K3Bi2V3O12 (C2/c): calculated and measured properties

Volume. Calculations give 15.8 Å³/atom with r²SCAN. In the lab it is 15.81 Å³/atom (diffraction).